2H-copper gallium oxide (P6<sub>3</sub>/mmc) by DFT-LDA (remark: doubtful: it includes the strain energy of another functional's geometry) -> ΔH<sub>f</sub> -1.56 eV/atom
CGa<sub>2</sub>S (R-3m) by RPBE (remark: doubtful: it includes the strain energy of another functional's geometry) -> ΔH<sub>f</sub> 0.38 eV/atom
Cl<sub>8</sub>GaTa (P2) by PBE+D3(BJ) -> ΔH<sub>f</sub> -1.35 eV/atom
ordered InSe<sub>0.75</sub>S<sub>0.25</sub> (P3m1) by PBE+D3(BJ) -> ΔH<sub>f</sub> -0.50 eV/atom
grattarolaite (Fe<sub>3</sub>O<sub>7</sub>P) by PBE+U -> ΔH<sub>f</sub> -2.05 eV/atom
Fe2Zn2OF6 (Fd-3m) by PBE+U -> ΔH<sub>f</sub> -2.29 eV/atom
copper scandium oxide (P-6m2) by DFT-LDA -> ΔH<sub>f</sub> -2.40 eV/atom
ordered Ge<sub>1.5</sub>Si<sub>1.5</sub>N<sub>4</sub> (C2) by GGA-PBEsol (remark: doubtful: it includes the strain energy of another functional's geometry) -> ΔH<sub>f</sub> -0.59 eV/atom
rhombohedral potassium niobate, R3m symmetry prior to optimization by GGA-PBE -> ΔH<sub>f</sub> -2.56 eV/atom; vs experimental value: KNbO3 (orthorhombic perovskite, Amm2): formation enthalpy = -1336 kJ/mol, or -2.769 eV/atom (powder, 298 K, oxide melt solution calorimetry with thermochemical cycle)
Br<sub>4</sub>SnSr (P4/nmm) by rVV10 -> ΔH<sub>f</sub> -1.61 eV/atom
GeSc<sub>2</sub>SiV<sub>2</sub> (P4mm) by GGA-PBE -> ΔH<sub>f</sub> -0.63 eV/atom
Al<sub>2</sub>Ru (I4/mmm) by GGA-PBE -> ΔH<sub>f</sub> -0.65 eV/atom
AuSbSn<sub>8</sub> (C222) by GGA-PBEsol -> ΔH<sub>f</sub> -0.02 eV/atom
In3NSb2 (Immm) by PET-OMAD-S (machine-learned potential) (remark: doubtful: it includes the strain energy of another functional's geometry) -> ΔH<sub>f</sub> 0.18 eV/atom
HfN<sub>3</sub>TaZr (P3m1) by GGA-PBEsol -> ΔH<sub>f</sub> -1.69 eV/atom
CuPt-ordered In<sub>0.5</sub>Ga<sub>0.5</sub>Sb (R3m) by revPBE+D3(BJ) (remark: doubtful: it includes the strain energy of another functional's geometry) -> ΔH<sub>f</sub> -0.02 eV/atom
Pb3ZrTi2O9 (Cm) by r²SCAN -> ΔH<sub>f</sub> -2.60 eV/atom
HgMgNdRb (F-43m) by PET-OMat-S (machine-learned potential) (remark: not the ground state) -> ΔH<sub>f</sub> 0.12 eV/atom
BaMnSb<sub>2</sub> (I4/mmm) by GGA-PBEsol -> ΔH<sub>f</sub> -0.52 eV/atom
RuTeSe (Pmn21) by GGA-PBEsol -> ΔH<sub>f</sub> -0.38 eV/atom
CuIrTiW (P4mm) by DFT-LDA (remark: doubtful: it includes the strain energy of another functional's geometry) -> ΔH<sub>f</sub> -0.08 eV/atom
Pd2Ge (Pnma) by GGA-PBEsol -> ΔH<sub>f</sub> -0.56 eV/atom
Ba<sub>4</sub>O<sub>12</sub>PbSn<sub>3</sub> (Im-3m) by SevenNet-0 (machine-learned potential) -> ΔH<sub>f</sub> -2.10 eV/atom
HfN<sub>5</sub>Nb<sub>2</sub>V<sub>2</sub> (I4mm) by SevenNet-l3i5 (machine-learned potential) -> ΔH<sub>f</sub> -1.10 eV/atom
AuCuO (Cmme) by DFT-LDA (remark: doubtful: it includes the strain energy of another functional's geometry) -> ΔH<sub>f</sub> -0.23 eV/atom
GePb<sub>3</sub>Sn<sub>2</sub> (P3m1) by rev-vdW-DF2 -> ΔH<sub>f</sub> 0.23 eV/atom
Hf2N (P42/mnm) by LAK (remark: doubtful: it includes the strain energy of another functional's geometry) -> ΔH<sub>f</sub> -1.28 eV/atom
CoRh (R-3m) by MACE-MPA-0 (machine-learned potential) -> ΔH<sub>f</sub> 0.08 eV/atom
Cu<sub>4</sub>InY (F-43m) by RPBE -> ΔH<sub>f</sub> -0.27 eV/atom
AgCl<sub>2</sub>Rb (P4/mmm) by vdW-DF -> ΔH<sub>f</sub> -1.47 eV/atom
BaMn<sub>3</sub>Ni<sub>4</sub>O<sub>12</sub> (Im-3) by PBE+U -> ΔH<sub>f</sub> -1.54 eV/atom
NbSe<sub>4</sub>Y (P-4m2) by GGA-PBEsol -> ΔH<sub>f</sub> -0.92 eV/atom